Task: estimate the rev-vdW-DF2 result for Ta4W2Mo3 in P-3m1.
Answer: calculated band-gap energy 0.00 eV

Q: What does DFT-PBEsol give for BaZnO2 in P3121 (-3.6% uniaxial strain along [0001])?
A: The minimum optical phonon frequency ω_min at the Γ point (imaginary modes negative) is 74.33 1/cm, the mean high-frequency relative permittivity is 4.267, the directionally averaged long-wavelength refractive index is 2.066 and the extraordinary minus ordinary refractive index is 0.001.

Q: What does r2SCAN-L give for Cu3RhAl4 in Im-3m?
A: The V/N is 13.1 Å³/atom.

Q: What does r2SCAN+rVV10 give for Pd2SeS3 in P-3m1?
A: The density of states N(E) averaged over approximately EF ± 0.4 eV is 0.320 states/eV per atom.

Task: estimate the DFT-r2SCAN result for Mg2BN2Cl in C2/c, No. 15 (remark: without LO-TO splitting).
Answer: ω_max(Γ) 1765 1/cm

Task: estimate the DFT (LDA) result for CuAu-ordered CuGaS2 in P-4m2.
Answer: V/N 18.0 Å³/atom
In the lab, CuGaS2 (I-42d) shows a volume of 18.72 Å³/atom (diffraction).

Q: What does SevenNet-l3i5 (machine-learned potential) give for Na2CuAs in Cmcm, No. 63 (ε_[001] = -2%, uniaxial)?
A: The energy difference ΔE with respect to the unstrained lattice is 1.019 meV/atom and the uniaxial stress σ (positive in tension) is -0.778 GPa.

Task: estimate the LDA+U result for EuNi2Si2 in I4/mmm, No. 139.
Answer: V/N 15.2 Å³/atom